Task: estimate the r²SCAN result for vanadium copper silicide (VCuSi2) in P4/nmm, No. 129.
Answer: ρ 5.66 g cm⁻³, cohesion energy 4.80 eV/atom and total density of states (TDOS) at E_F 0.18 per eV per atom

Task: estimate the r²SCAN result for ruthenium titanium germanide (Ru2TiGe) in Fm-3m, No. 225.
Answer: net magnetic moment μ 0.0 μ_B/atom

Q: What does r²SCAN give for lithium iron sulfide (Li2Fe5S8) in C2/m, No. 12?
A: The volume is 17 A^3/atom.

Task: estimate the HSE06 result for cesium copper antimonide (Cs2CuSb) in Cmcm, No. 63.
Answer: ΔH_f -0.4 eV/atom

Task: estimate the a fit to the RPA's screening (on r²SCAN's bands) result for rhombohedral GeTe.
Answer: screening wave vector 1.22 Å⁻¹

Q: What does r²SCAN+rVV10 give for Tl2Cu3Pd2PtO8 in C2/c, No. 15?
A: The max. AM spin splitting is 0.34 eV, the mean altermagnetic spin-splitting energy ⟨ΔE⟩ is 0.061 eV and the altermagnetic (AM) stabilisation energy ΔE = min(E_non-AM) − min(E_AM) is -4.7 meV per magnetic atom.

When Ni(OH)2 (beta, brucite type, P-3m1) is measured, the ordered moment is 2 μB (powder, for Ni, neutron diffraction).
Task: estimate the r²SCAN result for Ni(OH)2 in Pmn21, No. 31.
Answer: largest atom-resolved magnetic moment 1.63 μ_B, magnetisation μ_0M 0.00 T and energy by which FM order is favored over the best competing order -39.9 meV per magnetic atom

Q: What does HSE06+D3 give for Hg3(AsO4)I in Cc, No. 9?
A: The theoretical minimum direct energy gap is 2.85 eV, the ρ is 9.07 g cm⁻³ and the energy relative to the most stable decomposition products is 28 meV per atom.

Task: estimate the r²SCAN, for the best-conducting or the mean polarisation result for potassium cobalt phosphide (KCo2P2) in I4/mmm, No. 139 (wavelength: 633, thickness: 10).
Answer: energy of the lowest-lying plasmon mode for the most conducting or the mean polarization 14.94 eV

Q: What does GGA-PBE give for rubidium mercury palladium chloride (Rb2Hg2PdCl8) in C2/m, No. 12?
A: The net magnetic moment μ is 0.0 μ_B/atom.

Task: estimate the HSEsol result for Al4BAs5 in I-4, No. 82.
Answer: volume 20 A^3/atom

Task: estimate the r²SCAN result for LiAl3P2S2 in Pmc21.
Answer: volume 20 A^3/atom

Task: estimate the r²SCAN+rVV10 result for rubidium potassium telluride (RbKTe) in P4/nmm, No. 129.
Answer: ρ 3.23 g cm⁻³, energy relative to the most stable decomposition products 33 meV per atom and cohesion energy 2.61 eV/atom

Task: estimate the r²SCAN+rVV10 result for sodium ruthenium oxide (NaRuO2) in C2/m, No. 12.
Answer: ΔH_f -1.3 eV/atom

Q: What does r²SCAN give for Li2Mn(SO4)F2 in P-1, No. 2?
A: The volume is 11 A^3/atom.

Q: What does a test of r²SCAN's magnetic order (no splitting calculated) give for Mn2VPN4 in P21, No. 4?
A: The mean altermagnetic spin-splitting energy calculated with the HSE06 hybrid functional is 0.000 eV.

Q: What does r²SCAN give for radium barium tungsten oxide (RaBa2WO6) in I4/m, No. 87?
A: The net magnetic moment μ is 0.0 μ_B/atom.

Task: estimate the HSE06 result for potassium copper oxide (KCu3O4) in P4/mmm, No. 123.
Answer: theoretical minimum direct energy gap 2.85 eV

Q: What does r²SCAN give for Fe2Co2RhIr3 in P-6m2?
A: The ΔH_f is 0.0 eV/atom.

Task: estimate the r²SCAN+U result for silver nickel fluoride (Ag3Ni2F7) in Immm, No. 71.
Answer: ρ 6.22 g cm⁻³ and energy relative to the most stable decomposition products 38 meV per atom

Q: What does r²SCAN give for plutonium iron silicide (PuFe2Si2) in C2/m, No. 12?
A: The ρ is 8.68 g cm⁻³, the energy relative to the most stable decomposition products is -8 meV per atom, the cohesion energy is 4.82 eV/atom and the total density of states (TDOS) at E_F is 0.82 per eV per atom.

Task: estimate the r²SCAN result for radium magnesium molybdenum oxide (Ra2MgMoO6) in P63mc, No. 186.
Answer: volume 15 A^3/atom

Task: estimate the r²SCAN result for cesium iron fluoride (Cs2FeF6) in I4/mmm, No. 139.
Answer: ΔH_f -2.7 eV/atom

Task: estimate the r²SCAN result for LiLaTi2O6 in Pmma.
Answer: theoretical band gap 2.6 eV